| Compound | Space group | Case | measured | Functional | V/N [Å^3/atom] |
|---|---|---|---|---|---|
| monoclinic Cl4 Cu1 Ga1 | P2/m | - | Cl4 Cu1 Ga1 (P-42c): volume = 24.90 Å³/atom (288 K, diffraction) | PBE+D3(BJ) | 21.1 |
| AgNO3 | R3c | - | AgNO3 (Pbca): volume = 12.97 Å³/atom (diffraction) | DFT (PBE) | 13.6 |
| cubic Al2 Ba1 | Fd-3m | - | - | DFT (PBEsol) | 24.6 |
| orthorhombic Si4 Ta1 Ti1 | Amm2 | - | - | DFT (PBEsol) | 14.2 |
| tetragonal C1 N1 Ta1 Ti1 | P4/mmm | - | - | DFT (PBE) | 10.5 |
| Bi2Sb2Se3Te3 | Pm | -0.5% biaxial strain in the (001) plane | - | PBE+D3(BJ) | 30.0 |
| PbSnTe3 | R3m | - | - | r2SCAN+rVV10 | 32.9 |
| orthorhombic Cr1 Mn1 O4 | Cmmm | P = 5 GPa | Cr1 Mn1 O4 (Cmcm) at ambient pressure: volume = 12.84 Å³/atom (298 K, diffraction) | PET-OMat-S (machine-learned potential) | 9.6 |